Computed values

| formula | space group | system | measured | method | remark | result |
|---|---|---|---|---|---|---|
| ZnInAlSe3S | P1 | - | - | HSE06 hybrid DFT | - | V/N 25.4 Å³/atom |
| RhGe2 | Fm-3m | - | - | PBEsol+DMFT | - | maximum dynamically screened moment of a d shell in the paramagnetic state 0.039 Bohr magnetons; maximum instantaneous local moment of a d shell 1.152 Bohr magnetons; quasiparticle mass renormalization 1.023 |
| Heusler SnCo2Hf | Fm-3m | - | volume 15.03 Å³/atom (diffraction) | MACE-MPA-0 (machine-learned potential) | - | V/N 14.9 Å³/atom |
| silicon carbide (SiC) | P4_2/mnm | +1.6% biaxial strain parallel to (001) | - | GFN1-xTB (tight binding) | - | energy relative to the unstrained structure 7.088 meV atom⁻¹; average in-plane normal stress (+ tensile, − compressive) 5.899 GPa |
| Al2CuAgTe4 | I-4 | +2% biaxial strain parallel to (100) | - | DFT (PBEsol) | - | computed Eg^dir 0.960 eV |
| ScInSe2 | P63/mmc | +1% biaxial strain in the (0001) plane | - | r2SCAN meta-GGA | without LO-TO splitting | highest-frequency Γ mode without LO–TO splitting 287 1/cm |
| In3PAs2 | I-4m2 | - | - | PET-MAD-S 1.6 (machine-learned potential) | - | elastic modulus C44 35.29 GPa; Poisson's ratio (Voigt–Reuss–Hill average) 0.308; empirically predicted hardness HV 3.887 GPa; longitudinal sound speed in the polycrystalline material 4.191 km/s; aggregate shear-wave velocity VS 2.206 km/s; Debye temperature derived from elastic moduli 243.4 K |
| InPt2Mg | Fm-3m | - | - | SCAN | - | average DOS within approximately ±0.2 eV of the Fermi level 0.378 states/eV per atom; average electron speed at the Fermi level 9.398 10⁵ m/s |